Simulation summary

Ag3NiPt2 (space group C2/m, no. 12) by EAM (force field) => volume 14.9 Å³ per atom
pyrite-type MgTe2 (space group Pa-3) by PBEsol => volume 28.6 Å³ per atom [lab value: volume = 28.89 Å³/atom (diffraction)]
B4NP2As (space group P3m1, no. 156), P = 5 GPa by GFN1-xTB (tight binding) => volume 10.6 Å³ per atom
AsSe2 (space group R-3m) by LDA => volume 21.8 Å³ per atom
Ni2PdIrMn4 (space group Cmmm, no. 65), P = 10 GPa by PBEsol => volume 11.1 Å³ per atom
ordered SnZn2S0.5Se2.5 (space group Cm, no. 8) by PET-MAD-S 1.6 (machine-learned potential) => volume 25.6 Å³ per atom
CSi4 (space group I4_1/amd, no. 141) by r2SCAN => volume 15.8 Å³ per atom
Ni2Mn (space group P2_1/m, no. 11), -3% strain applied along the [100] axis by MEAM (force field) => volume 11.3 Å³ per atom